{"formula": "MgTe", "sg": "P63/mmc", "xc": "evGW0 from r2SCAN", "minimum direct band gap (evGW0) [eV]": 2.29, "experiment": "MgTe (F-43m): band gap = 3.6 eV"}
{"formula": "LiSiBO4", "sg": "Pc", "xc": "evGW0 from r2SCAN", "minimum direct band gap (evGW0) [eV]": 10.67}
{"formula": "As2O3", "sg": "P321", "xc": "evGW0 from r2SCAN", "minimum direct band gap (evGW0) [eV]": 6.22, "experiment": "As2O3 (monoclinic, P21/c): band gap = 4.0 eV"}
{"formula": "CaLaMgTaO6", "sg": "Pc", "xc": "evGW0 from r2SCAN", "minimum direct band gap (evGW0) [eV]": 7.39}
{"formula": "Ca2LaYMg2Ta2O12", "sg": "P1", "xc": "evGW0 from r2SCAN", "minimum direct band gap (evGW0) [eV]": 7.30}
{"formula": "NaAl(CO3)2", "sg": "R-3", "xc": "evGW0 from r2SCAN", "minimum direct band gap (evGW0) [eV]": 9.91}
{"formula": "Li2CdSiTe4", "sg": "I-42m", "xc": "evGW0 from r2SCAN", "minimum direct band gap (evGW0) [eV]": 2.78}